Calculated properties

orthorhombic Mo1 Nb3 S8 (Pmm2, orthorhombic) (under uniaxial strain of -1% in the [001] direction) was studied in GFN1-xTB (tight binding) (remark: doubtful: it relaxed to a cell whose proportions differ from the given one's by over 8%), where its atomic volume equals 16.9 Å³/atom.
Within DFT-LDA, hexagonal Re1 S1 Te1 (P63mc, hexagonal) is found to have a DOS within ~0.2 eV of E_F of 0.768 states/eV per atom.
Within PW91, NaFeF3 (Cmcm) (spins ferromagnetic) (remark: doubtful: it includes the strain energy of another functional's geometry) is found to have a formation energy per atom of -2.43 eV/atom.
Within GGA-PBE, BaCd2CTe (P3m1) is found to have an atomic volume of 26.5 Å³/atom.
trigonal ordered HfS1.75Se0.25 (P3m1, trigonal) (-0.75% isotropic strain within the (0001) plane) was studied in PBE+D3(BJ), where its a equals 7.184 Å, its length of lattice vector c equals 5.843 Å, its crystal density equals 6.469 g/cc, its average nearest-neighbor distance ⟨d_NN⟩ equals 2.542 Å, its shortest center-to-vertex distance in the S coordination polyhedron equals 2.529 Å and its distance from S to its farthest first-shell neighbor equals 2.543 Å.
monoclinic Hf1 Mo2 N3 (C2/m, monoclinic) (+2.4% isotropic strain within the (010) plane) was studied in GGA-PBEsol, where its distance from Mo to its farthest first-shell neighbor equals 2.268 Å and its lattice strain perpendicular to the (010) planes equals -1.728 %.
Within PBE+D3(BJ), orthorhombic Se2 Sn1 (Ibam, orthorhombic) (under uniaxial strain of +1% in the [100] direction) is found to have an atomic volume of 31.6 Å³/atom. In experiments on unstrained Se2 Sn1 (P-3m1), the volume is 25.64 Å³/atom (diffraction).
Within GGA-PBE, a nanosheet of B1 C1 O1 Sc1 (fixed InBCO cell) is found to have a frequency of the lowest Γ-point optical mode (negative values denote imaginary frequencies) of -124.5 cm^-1.
Within WC, Ag (under 6 GPa) is found to have a DOS within ~0.2 eV of E_F of 0.251 states/eV per atom, a Fermi-surface average of v_F of 14.71 10⁵ m/s, an intraband plasma frequency ω_p (isotropic average) of 9.473 eV and a bulk resistivity × MFP, directional mean of 8.177 10⁻¹⁶ Ω m². Measurements on Ag (Fm-3m) at ambient pressure find a plasma energy of 9.01 eV.
Within GGA-PBE, PbSi3C4 (P3m1) (-0.75% uniaxial strain along [11-20]) is found to have an a of 3.243 Å, a length of lattice vector c of 10.82 Å, a crystal density of 5.747 g/cc, an average nearest-neighbor distance ⟨d_NN⟩ of 1.922 Å, a shortest center-to-vertex distance in the Pb coordination polyhedron of 2.147 Å and a distance from Pb to its farthest first-shell neighbor of 2.319 Å.
orthorhombic ordered Al1.5Ga0.5NAs (Fmm2, orthorhombic) was studied in GGA-PBE, where its formation energy per atom equals -0.45 eV/atom.
Within GGA-PBEsol, monoclinic O6 Si2 Ti1 (C2, monoclinic) (+1% isotropic strain within the (100) plane) (remark: doubtful) is found to have an average electron effective mass of 5.06 m_0.